Simulation summary

HSE06@PBE gives a 2D form of ordered W0.5Mo0.5O2 (space group Cm) (2 ML) a calculated minimum vertical band gap of 2.315 eV.
HSE06@PBE predicts that a (110)-oriented HfSnS4 surface (space group Imma) (thickness t = 10.2 Å) has a calculated minimum vertical band gap of 1.982 eV.
As measured, bulk ZnO (wurtzite, P63mc) has a band gap of 3.37 eV. PBE0@PBE predicts that a (100)-oriented ZnO surface (space group P4_2/mnm) (thickness t = 11.1 Å) has a calculated minimum vertical band gap of 3.546 eV.
As measured, bulk GaInO3 (β-Ga2O3 type, C2/m) has a band gap of 3.3 eV (approximate). HSE06@PBE gives a (11-20)-oriented GaInO3 surface (space group R3c) (thickness t = 7.9 Å) a calculated minimum vertical band gap of 2.884 eV.
PBE gives In2AlAs3 (space group Cc) a calculated minimum vertical band gap of 0.186 eV.
In the lab, bulk SiO2 (P42/mnm) shows an optical gap of 8.75 eV (single crystal, 290 K, optical absorption threshold). PBE predicts that a (001)-oriented α-cristobalite SiO2 surface (space group P4_12_12) (thickness t = 6.9 Å) has a calculated minimum vertical band gap of 3.845 eV.
Experiment gives BN (hexagonal layered, P63/mmc) a smallest direct gap of 6.36 eV (film, 300 K, photocurrent excitation spectroscopy). rev-vdW-DF2 predicts that a 2D form of BN (space group Fmm2) (3 ML) has a calculated minimum vertical band gap of 4.156 eV.
PBE+D3(BJ) predicts that a (11-20)-oriented InGaSbBi surface (space group R3m) (thickness t = 4.5 Å) has a calculated minimum vertical band gap of 1.194 eV.
Measurements on bulk LiCl (rock salt, Fm-3m) find a band gap of 9.4 eV (mostly low-temperature values). HSE06+D3(BJ) predicts that the (11-20) surface of LiCl (space group P63mc) (5.9 Å film) has a calculated minimum vertical band gap of 7.051 eV.
As measured, K3Sb (hexagonal, Na3As type, P63/mmc) has a band gap of 1.1 eV (n-type). HSE06@PBE predicts that a (0001)-oriented hexagonal K3Sb surface (thickness t = 10.7 Å) has a calculated minimum vertical band gap of 1.068 eV.
In the lab, bulk CsI (Pm-3m) shows a band gap of 6.2 eV. PBEsol gives a (110)-oriented CsI surface (space group Fm-3m) (thickness t = 10.8 Å) a calculated minimum vertical band gap of 3.572 eV.
PBE predicts that Ga4C3 (space group R-3m) has a calculated minimum vertical band gap of 1.243 eV.